PBE predicts that BaHf₂O₆Sr (space group P4/mmm) has a unit-cell parameter a of 4.185 angstrom, a lattice parameter c of 8.369 angstrom, a calculated density of 7.681 g/cm^3 and a mean NN distance of 2.257 angstrom.

PBEsol predicts that Ir2Ni6GeSi7 (space group Pm) (+1% biaxial strain in the (001) plane, other dimensions held) has a DOS within ~0.4 eV of E_F of 0.274 states/eV per atom, an E(ε) − E(0) of 3.414 meV atom⁻¹ and an average in-plane normal stress (+ tensile, − compressive) of 4.258 GPa.

PBE gives CsLaS₂ (space group R3̄m) (biaxially strained by +3% in the (0001) plane) an average volume per atom of 34 Å3/atom.

PBE gives GaAl3N4 (space group Pm) (-2% uniaxial strain along [100]) a unit-cell parameter a of 4.981 angstrom, a cell length b of 3.163 angstrom, a lattice parameter c of 5.476 angstrom, a calculated density of 3.979 g/cm^3, a mean NN distance of 1.901 angstrom and a shortest bond length from Al to its first coordination sphere of 1.885 angstrom.

PBEsol gives L12 FeNi₃ a total DOS at the Fermi energy of 0.765 states/eV per atom, a mean Fermi velocity ⟨v_F⟩ of 2.818 10⁵ m/s, a spin polarization around the Fermi energy of -59.36 % and a maximum spin magnetic moment on a single atom of 2.828 Bohr magnetons. In experiments on FeNi3 (Pm-3m), the ordered moment is 2.97 μB (Cu3Au type (L1_2), for Fe, 298 K, neutron diffraction and magnetization).

PBEsol gives PZT 50/50 (space group Pmm2) ((010) biaxial strain, ε_∥ = +1.5%, ε_⊥ = 0) a mean NN distance of 2.038 angstrom, a shortest bond length from Zr to its first coordination sphere of 1.968 angstrom and a longest Zr bond length in the first coordination shell of 2.360 angstrom.

PBEsol gives orthorhombic potassium niobium oxide an average volume per atom of 13 Å3/atom. Experiment gives it a volume of 12.94 Å³/atom (diffraction).

PBEsol gives Ba2HfTiO6 (space group P4/mmm) (remark: doubtful: the cells may differ in a second way, such as a distortion that only some of them made, so their differences needn't come from the stated change) a calculated density of 7.383 g/cm^3 and a mean NN distance of 2.171 angstrom.

PBEsol gives GeSiSn₂ (space group P4̄m2) (uniaxially strained by -1% along [110]) an average volume per atom of 28 Å3/atom.

PET-OMat-S (machine-learned potential) gives germanium monosulfide (space group R3m) an average volume per atom of 21 Å3/atom. As measured, GeS (Pnma) has a volume of 20.54 Å³/atom (diffraction).

RPBE predicts that wurtzite aluminum arsenide (uniaxially strained by -3.6% along [112̄0]) has a lowest Γ-point phonon frequency excluding acoustic modes (imaginary reported as negative) of 70.38 cm-1 and a one-third of the trace of the high-frequency dielectric tensor of 9.295. In the lab, unstrained AlAs (F-43m) shows an electronic permittivity of 8.16.

HSE06@PBE predicts that tetragonal tungsten(VI) oxide (space group P4/ncc) has a theoretical minimum direct energy gap of 2.197 eV. Measurements on WO3 (P21/c) find a smallest direct gap of 3.5 eV (direct optical gap, photoelectrochemical).

PBE predicts that Cl₆TeTl₂ (space group Fm3̄m) (uniaxially strained by -1% along [001]) has a theoretical energy band gap of 2.2 eV.

r2SCAN predicts that Al₂AsP (space group P3m1) (biaxially strained by +1% in the (0001) plane) has a theoretical minimum direct energy gap of 2.574 eV.

HSE06@PBE predicts that GaInN₂ (space group R3m) has a theoretical energy band gap of 1.2 eV. Experimentally, In0.5Ga0.5N (alloy, wurtzite, P63mc) has a band gap of 1.75 eV (film, 295 K, optical absorption).

PBE0@PBE predicts that strontium magnesium fluoride (space group Cmc2₁) (biaxially strained by +2% in the (001) plane) has a theoretical energy band gap of 9.5 eV.

PBEsol predicts that Ge₄Ni₃PtRu₃ (space group P3m1) has a formation energy from the elements of -0.2 eV per atom.

LDA gives Ba₃O₉SnZr₂ (space group P4/mmm) (at a pressure of 3 GPa) a theoretical minimum direct energy gap of 3.022 eV.

HSE06@PBE gives alpha-NaS (space group P-62m) (+2% biaxial strain in the (0001) plane, other dimensions held) a theoretical minimum direct energy gap of 2.794 eV.

AM05 predicts that Co₂Fe₂Pd (space group R3m) has a magnetization M of 1.8 Bohr magnetons per atom.

PBEsol+D3 predicts that AlB₅N₃P₃ (space group Amm2) has a reciprocal of the direction-averaged inverse hole effective mass of 0.180 m₀.

HSE06 predicts that AlGe₂SbTe₅ (space group P3m1) has a theoretical minimum direct energy gap of 0.750 eV.

LDA gives η-AuSn₄ (space group Ccce) (biaxially strained by +1.5% in the (010) plane) a DOS within ~0.2 eV of E_F of 0.473 states/eV per atom.

PBE gives As₄MnNa₈ (space group Fd3̄m) a formation energy from the elements of -0.4 eV per atom.